Computed values

r2SCAN+SOC predicts that the tantalum fluoride TaF5 (Pnma) has a r2SCAN band gap with spin-orbit coupling of 6.49 eV. r2SCAN+SOC gives YI2Cl (C2/m) a r2SCAN band gap with spin-orbit coupling of 3.03 eV. r2SCAN+SOC gives C18H26Cl2N2 (P-1) a r2SCAN band gap with spin-orbit coupling of 2.49 eV. r2SCAN+SOC gives Fr2PCl5 (I4mm) a r2SCAN band gap with spin-orbit coupling of 3.26 eV. r2SCAN+SOC predicts that the cesium cerium silver sulfide CsCe2AgS5 (I4/mcm) has a r2SCAN band gap with spin-orbit coupling of 0.33 eV. r2SCAN+SOC gives wurtzite NH4F a r2SCAN band gap with spin-orbit coupling of 6.58 eV. r2SCAN+SOC predicts that the barium yttrium indium telluride Ba2YInTe5 (Cmc2_1) has a r2SCAN band gap with spin-orbit coupling of 0.84 eV. Experiment gives it a band gap of 1.36 eV (powder, diffuse reflectance). r2SCAN+SOC gives CsNaZn2P2 (P-3m1) a r2SCAN band gap with spin-orbit coupling of 0.90 eV. r2SCAN+SOC gives Re2OF8 (C2/m) a r2SCAN band gap with spin-orbit coupling of 0.35 eV. r2SCAN+SOC gives Y2Ti3O9 (Pnma) a r2SCAN band gap with spin-orbit coupling of 2.75 eV. r2SCAN+SOC predicts that C10H8Cl2I2N2Pt (C2/c) has a r2SCAN band gap with spin-orbit coupling of 2.41 eV. r2SCAN+SOC predicts that the calcium gallium phosphide CaGa2P2 (R-3m) has a r2SCAN band gap with spin-orbit coupling of 0.37 eV. r2SCAN+SOC predicts that Cs6O(AsO4)Br (F-43m) has a r2SCAN band gap with spin-orbit coupling of 2.39 eV. r2SCAN+SOC gives the sodium strontium cerium oxide Na2Sr3CeO6 (C2/m) a r2SCAN band gap with spin-orbit coupling of 2.47 eV. r2SCAN+SOC predicts that the magnesium indium selenide Mg3In2Se6 (R3) has a r2SCAN band gap with spin-orbit coupling of 1.50 eV. r2SCAN+SOC gives GaHTe (Cm) a r2SCAN band gap with spin-orbit coupling of 1.46 eV. r2SCAN+SOC gives the rubidium sodium tungsten oxide Rb3NaW2O8 (P-3m1) a r2SCAN band gap with spin-orbit coupling of 5.58 eV. r2SCAN+SOC predicts that the rubidium sodium cobalt hydride Rb2NaCoH6 (Fm-3m) has a r2SCAN band gap with spin-orbit coupling of 1.82 eV. r2SCAN+SOC gives Sr3Cu2Cd2As4 (P-3m1) a r2SCAN band gap with spin-orbit coupling of 0.47 eV. r2SCAN+SOC gives (H3O)BF4 (P-1) a r2SCAN band gap with spin-orbit coupling of 8.87 eV. r2SCAN+SOC predicts that CeThS4 (P4/mmm) has a r2SCAN band gap with spin-orbit coupling of 0.80 eV. r2SCAN+SOC predicts that the lithium barium molybdenum nitride LiBaMoN3 (Cmcm) has a r2SCAN band gap with spin-orbit coupling of 0.84 eV. r2SCAN+SOC predicts that CsLi2As (Pmmn) has a r2SCAN band gap with spin-orbit coupling of 1.21 eV. r2SCAN+SOC predicts that Cu2In2SeS3 (C2) has a r2SCAN band gap with spin-orbit coupling of 0.28 eV. Measurements on CuInSe0.5S1.5 (alloy, I-42d) find a band gap of 1.33 eV (film, 295 K, optical transmission). r2SCAN+SOC gives the lanthanum silver aluminum selenide La2AgAlSe5 (Cmc2_1) a r2SCAN band gap with spin-orbit coupling of 1.44 eV. r2SCAN+SOC predicts that C10H10Cl2N6O2Zn (P2_1/m) has a r2SCAN band gap with spin-orbit coupling of 2.79 eV. r2SCAN+SOC predicts that C11H14ClNO (P-1) has a r2SCAN band gap with spin-orbit coupling of 3.76 eV. r2SCAN+SOC predicts that Ra3SeO6 (R-3) has a r2SCAN band gap with spin-orbit coupling of 3.26 eV. r2SCAN+SOC predicts that Ba2Ga2O5 (Imma) has a r2SCAN band gap with spin-orbit coupling of 1.78 eV. r2SCAN+SOC gives the strontium magnesium hafnium sulfide Sr2MgHfS5 (Cmc2_1) a r2SCAN band gap with spin-orbit coupling of 1.72 eV. r2SCAN+SOC gives Cu2BeSiS4 (I-42m) a r2SCAN band gap with spin-orbit coupling of 1.84 eV. r2SCAN+SOC predicts that CH6BeBr3P (Pc) has a r2SCAN band gap with spin-orbit coupling of 5.13 eV.